Calculated properties

When W2ZnO4 (Fd-3m) (-0.75% biaxial strain in the (111) plane) is calculated with DFT (r2SCAN), the average DOS within approximately ±0.4 eV of the Fermi level is 0.385 states/eV per atom, the total energy per atom referenced to zero strain is 0.287 meV atom⁻¹ and the average in-plane stress (tensile positive) is -0.530 GPa. We ran HLE16 on monoclinic TaGaBaO₅ (C2/c) and found that its one-third of the trace of the high-frequency dielectric tensor is 3.891 and its isotropically averaged refractive index n(λ → ∞) is 1.972. When KCaIrH6 (F-43m) is calculated with MACE-MPA-0 (machine-learned potential), the E_form is -0.6 eV per atom. We ran PET-OMat-S (machine-learned potential) on Zr4GeSi (I422) and found that its C44 is 101.3 GPa, its ν_VRH is 0.214, its longitudinal wave velocity of the polycrystalline aggregate is 6.034 km s⁻¹, its polycrystalline shear wave velocity is 3.639 km s⁻¹ and its θ_D^el is 442.7 K. When trigonal Ni₂TaP₂ (P3̄m1) is calculated with mBEEF, the E_form is -0.6 eV per atom. When monoclinic gallium arsenide (C2/m) is calculated with hybrid DFT (HSE06), the atomic volume is 23 Å^3/atom. Measurements on GaAs (F-43m) find a volume of 22.59 Å³/atom (diffraction). We ran hybrid DFT (HSE06) on tetragonal ZnHg₂Be₂S₅ (I4̄m2) (-2.4% [110] uniaxial strain) and found that its calculated E_g (direct) is 2.019 eV. When LaYBiTe (Cm) is calculated with r²SCAN+D3(BJ)-ATM, the calculated VBM–CBM gap is 0.0 eV. When rhombohedral CIN (R3m) (3 GPa) is calculated with DFT (LDA) (remark: without LO-TO splitting), the highest phonon wavenumber at q = 0 (without LO–TO splitting) is 2159 cm-1. In the lab, CIN (R3m) at ambient pressure shows a highest zone-centre phonon of 2172 cm⁻¹ (78 K, Raman). We ran DFT (PBEsol) on rhombohedral HgLi₄N₂ (R3̄m) and found that its lowest Γ-point phonon frequency excluding acoustic modes (imaginary reported as negative) is 156.5 cm-1, its one-third of the trace of the high-frequency dielectric tensor is 6.405 and its isotropically averaged refractive index n(λ → ∞) is 2.531. We ran hybrid DFT (HSE06) on tetragonal PdWTiHf (P4mm) and found that its average DOS within approximately ±0.2 eV of the Fermi level is 0.522 states/eV per atom and its avg. Fermi velocity v_F is 5.130 10⁵ m/s. We ran DFT (PBEsol) on LiLu2TaO6 (P21/c) and found that its VRH shear modulus G is 60.10 GPa, its VRH-averaged elastic modulus E is 150.7 GPa, its ν_VRH is 0.254, its longitudinal wave velocity of the polycrystalline aggregate is 4.458 km s⁻¹ and its polycrystalline shear wave velocity is 2.560 km s⁻¹. When orthorhombic Rh₂Ta (Cmcm) is calculated with DFT (PBEsol) (remark: without LO-TO splitting), the highest phonon wavenumber at q = 0 (without LO–TO splitting) is 228 cm-1. We ran DFT (PBEsol) on SrBi2SnO6 (R3) and found that its calculated VBM–CBM gap is 2.9 eV. We ran PET-OMat-S (machine-learned potential) on monoclinic ReBa₂H₇ (Cm) (biaxially strained by -0.8% in the (001) plane) and found that its average in-plane stress (tensile positive) is -0.675 GPa. When PdSn (P63/mmc) (on the lattice of AuSn) is calculated with DFT (PBEsol), the lowest Γ-point phonon frequency excluding acoustic modes (imaginary reported as negative) is 66.59 cm-1, the phonon-limited in-plane resistivity ρ_ab at room temperature is 11.18 uOhm cm, the phonon-limited resistivity along the c axis at room temperature is 28.90 uOhm cm, the EPC constant λ is 0.591 and the electronic mean free path at room temperature is 7.490 nm. When HgGeF6 (R-3) is calculated with hybrid DFT (HSE06) (remark: doubtful), the direction-averaged hole mass m_h (harmonic mean) is 2.597 m₀. When Ba3CdSn2O8 (Pm) is calculated with DFT (r2SCAN), the static k value is 15. When trigonal TiHf₂Se₃Te₃ (P3m1) (0.5 GPa) is calculated with DFT (r2SCAN), the calculated VBM–CBM gap is 0.0 eV. When rhombohedral Mg₃CaGe₈ (R3̄m) is calculated with AM05, the atomic volume is 22 Å^3/atom. We ran rVV10 on trigonal Sc₂Sn₂Te₅ (P3̄m1) and found that its atomic volume is 32 Å^3/atom. We ran r²SCAN+D3(BJ) on CdSnO3 (R3c) and found that its static k value is 16. We ran OFR2 on orthorhombic Ca₅SSe₄ (Immm) and found that its E_form is -2.2 eV per atom. When rhombohedral Zn₂SrTeO₆ (R3̄) is calculated with DFT (PBEsol), the electron effective mass m* is 0.38 m₀. We ran r²SCAN+SOC on tetragonal HgAg₂GeTe₄ (I4̄2m) and found that its atomic volume is 32 Å^3/atom. We ran HSE06+D3 on tetragonal lead tetrachloride (I4̄2m) (1.5 GPa) and found that its atomic volume is 29 Å^3/atom. Measurements on PbCl4 (C2/c) at ambient pressure find a volume of 30.40 Å³/atom (150 K, diffraction). When AuRhSe2 (R-3m) is calculated with hybrid DFT (HSE06) (remark: doubtful: two programs disagree under PBEsol), the atomic volume is 22 Å^3/atom. When Ag4CuGaAs (P4/mmm) is calculated with hybrid DFT (HSE06) (remark: doubtful: it relaxed to a cell whose proportions differ from the given one's by over 8%; without LO-TO splitting), the highest phonon wavenumber at q = 0 (without LO–TO splitting) is 174 cm-1. We ran SevenNet-l3i5 (machine-learned potential) on orthorhombic AgNa₂RbS₂ (Pnnm) (remark: doubtful: it relaxed to a cell whose proportions differ from the given one's by over 8%) and found that its atomic volume is 29 Å^3/atom. We ran DFT (r2SCAN) on tetragonal FePtCa₂N (P4/mmm) and found that its atomic volume is 18 Å^3/atom. We ran DFT (PBEsol) on trigonal ZnHgCd₄S₆ (P3m1) and found that its atomic volume is 24 Å^3/atom. We ran hybrid DFT (HSE06) on Ba2Cu3AgO4 (C2/m) (at 4.5 GPa) and found that its lowest Γ-point phonon frequency excluding acoustic modes (imaginary reported as negative) is 37.10 cm-1.